Crystal; Symmetry; System; measured; Theory; Remark; Result
cubic CaTiO3; Pm-3m; -; "a = 3.81 Å (E2_1 (perovskite type), listed as cubic, diffraction); CaTiO3 (perovskite, Pnma): density 4 g/cm³ (specific gravity)"; DFT-PBEsol; -; "crystal density 3.978 g/cm3; mean distance to the closest neighbouring atom 2.081 angstrom; length of lattice vector a 3.843 angstrom; ⟨d_NN⟩ (Ca site, 12-fold coordination) 2.717 angstrom"
TiSnTe4; P3m1; -; -; DFT (LDA); doubtful: it includes the strain energy of another functional's geometry; ΔE_f -0.32 eV per atom
GaAlAsSb; R3m; -1.5% biaxial strain in the (0001) plane; -; PET-MAD-S 1.6 (machine-learned potential); -; "strain energy 4.849 meV/atom; direction-averaged in-plane stress σ_ip (positive for tension) -2.056 GPa"
TaNbAsP; Imm2, orthorhombic; pressurized to 7.5 GPa; -; LDA (VWN); -; DOS near E_F (about ±0.2 eV) 0.162 states/eV per atom
HfSnS2Se2; -; ultrathin sheet, uniaxial ΔL/L_0 = -1.5% along the in-plane direction orthogonal to a shortest lattice vector; -; DFT-PBE; -; "length of lattice vector a 3.730 angstrom; unit-cell parameter b 6.508 angstrom; mean distance to the closest neighbouring atom 2.590 angstrom; out-of-plane distance between the outermost atoms 3.116 angstrom; minimum first-shell coordination distance d_min of S 2.514 angstrom; maximum distance from S to its first-shell neighbors 2.757 angstrom"
galena (lead monosulfide); Fm-3m, cubic; -; shear modulus 31.9 GPa (galena, 298 K, isotropic average), Young's modulus 70.2 GPa (rock salt, ultrasonic sound velocity), C11 127 GPa (galena, single crystal, 298 K), C12 29.8 GPa (300 K), C44 25 GPa (single crystal), Poisson's ratio 0.276 (isotropic average of measured elastic constants); DFT (LDA); -; "G_VRH 34.87 GPa; Hill Young's modulus E_H 88.81 GPa; C11 164.2 GPa; C12 15.98 GPa; C44 19.91 GPa; ν (Hill average) 0.274"
GeBi4Te7; P-3m1, trigonal; -; -; GFN1-xTB (tight binding); -; atomic volume 28.9 A^3/atom
ZnAl2S4; Fd-3m; -; -; PET-OMat-S (machine-learned potential); without LO-TO splitting; top zone-centre optical mode 420 cm^-1
fcc palladium; -; -; shear modulus 43 GPa (polycrystal), Young's modulus 124 GPa (in tension), C11 227.1 GPa (single crystal, 300 K), C12 176.1 GPa (0 K, adiabatic); DFT-PBE; -; "DOS near E_F (about ±0.2 eV) 2.249 states/eV per atom; ⟨v_F⟩ 2.744 10⁵ m/s; G_VRH 43.39 GPa; Hill Young's modulus E_H 119.9 GPa; C11 200.9 GPa; C12 152.1 GPa"
3C-aluminium nitride; -; uniaxial [001] strain of -2%; "unstrained AlN (P63mc): refractive index 2.1; unstrained AlN (zinc blende, F-43m): electronic permittivity 4.2"; DFT-PBEsol; -; "mean clamped-ion dielectric constant 4.631; n_∞ (orientational average) 2.152; extraordinary minus ordinary refractive index 0.006"
MgCuSbBr; P4/mmm, tetragonal; -; -; DFT (LDA); -; "DOS near E_F (about ±0.2 eV) 0.552 states/eV per atom; ⟨v_F⟩ 4.894 10⁵ m/s"
rock-salt CsF; Fm-3m; -; shear modulus 9.61 GPa (NaCl structure, polycrystal, 298 K, Voigt-Reuss-Hill average of single-crystal constants, from single-crystal elastic constants), Young's modulus 25.41 GPa (NaCl structure, polycrystal, 298 K, Voigt-Reuss-Hill average of single-crystal constants, from single-crystal elastic constants), C11 44.06 GPa (NaCl structure, single crystal, 298 K, adiabatic, ultrasonic), C12 15.4 GPa (rocksalt), C44 7.03 GPa (NaCl structure, single crystal, 298 K, adiabatic, ultrasonic); DFT-PBE; -; "G_VRH 9.80 GPa; Hill Young's modulus E_H 25.48 GPa; C11 39.17 GPa; C12 12.31 GPa; C44 7.92 GPa"
Ni4B3; C2/c; -1.5% biaxial strain in the (100) plane; "Ni4B3 (C2/c): a = 6.428, b = 4.88, c = 7.819 Å (crystal structure refinement, on the paper's own axes); unstrained Ni4B3 (monoclinic, C2/c): density 7.43 g/cm³ (theoretical density)"; DFT-PBE; -; "length of lattice vector a 6.459 angstrom; unit-cell parameter b 4.821 angstrom; c lattice constant 7.729 angstrom; crystal density 7.556 g/cm3; mean distance to the closest neighbouring atom 1.971 angstrom; minimum first-shell coordination distance d_min of B 1.867 angstrom"
Li2CaZrO4; P-3m1, trigonal; -; -; DFT (LDA); doubtful: the gap is so narrow that the bands may be inverted; CBM effective mass 1.93 m_e
BiGa3Se2Te4; R3m, rhombohedral; -; -; optB88-vdW; -; DOS near E_F (about ±0.2 eV) 0.300 states/eV per atom
CaEu2Al3Si3; P63/mmc, hexagonal; -; -; PBE+U; -; atomic volume 23.3 A^3/atom
HfO2 (hafnium(IV) oxide); Pca21, orthorhombic; -; HfO2 (phase not stated): band gap 5.65 eV (300 K); optB86b-vdW; -; calculated band gap 4.39 eV
FeCo2Ni; P4/mmm, tetragonal; -; -; MS2; -; magnetic moment 1.64 μB/atom
MgZnSe2; P3m1, trigonal; +2.25% strain along the [0001] axis, no transverse cell relaxation; -; PBEsol+D3; -; calculated band gap 1.70 eV
GeSc2Se2Te2; Pmm2, orthorhombic; (010)-plane biaxial strain: -0.75%; -; DFT-PBE; -; "length of lattice vector a 5.621 angstrom; unit-cell parameter b 5.749 angstrom; c lattice constant 11.44 angstrom; crystal density 5.171 g/cm3; mean distance to the closest neighbouring atom 2.746 angstrom; minimum first-shell coordination distance d_min of Te 2.810 angstrom"
AlVO4; I-4m2; -0.5% biaxial strain in the (100) plane; -; DFT-PBEsol; doubtful; hole effective mass (harmonic mean over directions) 1.874 m_e
collapsed tetragonal CaFe2As2; I4/mmm; -; -; DFT-PBEsol; -; DOS near E_F (about ±0.2 eV) 0.490 states/eV per atom
alpha-quartz germanium(IV) oxide; -; -; volume 13.53 Å³/atom (diffraction); DFT (LDA); -; atomic volume 12.8 A^3/atom
TiCrP; P-62m, hexagonal; -; -; DFT (LDA); -; DOS near E_F (about ±0.2 eV) 0.532 states/eV per atom